Computed values

When CdBiS2Br [#12] is calculated with GGA-PBEsol, the formation energy is -0.63 eV/atom.
We ran LAK on wurtzite CdS (remark: doubtful: it includes the strain energy of another functional's geometry) and found that its formation energy is -0.94 eV/atom. Measurements on it find a formation enthalpy of -34.5 kcal/mol (α, wurtzite, 298 K).
When ordered AuAl1.25Ga0.75 [#215] is calculated with r²SCAN, the formation energy is -0.39 eV/atom.
When HfVSi4 [#38] is calculated with GGA-PBE, the formation energy is -0.39 eV/atom.
We ran MACE-MPA-0 (machine-learned potential) on a sheet of Bi4Sb2Se6Te3 and found that its formation energy is -0.30 eV/atom.
When Ni2GeSi [P21] is calculated with GGA-PBE, the formation energy is -0.27 eV/atom.
When IrO2 [P42/mnm] is calculated with GGA-PBE, the formation energy is -0.83 eV/atom. As measured, it has a formation enthalpy of -240.2 kJ/mol, or -0.8298 eV/atom.
When wolframite-type ScTaO4 [#13] is calculated with GGA-PBE, the formation energy is -3.20 eV/atom.
We ran GGA-PBEsol on NiCuAl3 [#156] and found that its formation energy is -0.44 eV/atom.
We ran GGA-PBEsol on Cd3STe2 [#119] (remark: doubtful: it includes the strain energy of another functional's geometry) and found that its formation energy is -0.41 eV/atom.
When ordered Ga0.6Al0.4As0.2Sb0.8 [#44] is calculated with LDA (remark: doubtful: it includes the strain energy of another functional's geometry), the formation energy is -0.15 eV/atom.
When Hf2TeSO10 [#26] is calculated with r²SCAN (remark: doubtful: it includes the strain energy of another functional's geometry), the formation energy is -2.25 eV/atom.
We ran LDA on wurtzite InP and found that its formation energy is -0.20 eV/atom. In experiments on InP (F-43m), the formation enthalpy is -75 kJ/mol (298 K, thermochemical tables).
When ordered Ge0.5Si0.5O2 [#109] is calculated with LDA (remark: doubtful: it includes the strain energy of another functional's geometry), the formation energy is -2.58 eV/atom.
We ran GGA-PBE on CsBrF6 [R-3] (remark: doubtful: it includes the strain energy of another functional's geometry) and found that its formation energy is -1.52 eV/atom.
When HfTa2Nb2C5 [#44] is calculated with GGA-PBEsol, the formation energy is -0.74 eV/atom.